compound & space group & system & measured & theory & remark & result \\
\hline
perovskite KZnF$_{3}$ & - & under uniaxial strain of +2% in the [001] direction & unstrained KZnF3 (Pm-3m): volume 13.29 Å³/atom (diffraction) & PBE+D3 & - & atomic volume 14.2 Å^3/atom \\
MnB2 & P6/mmm & -2.4% biaxial strain in the (11-20) plane & - & DFT (PBE) & not the ground state; without LO-TO splitting & top zone-centre optical mode 928 cm-1 \\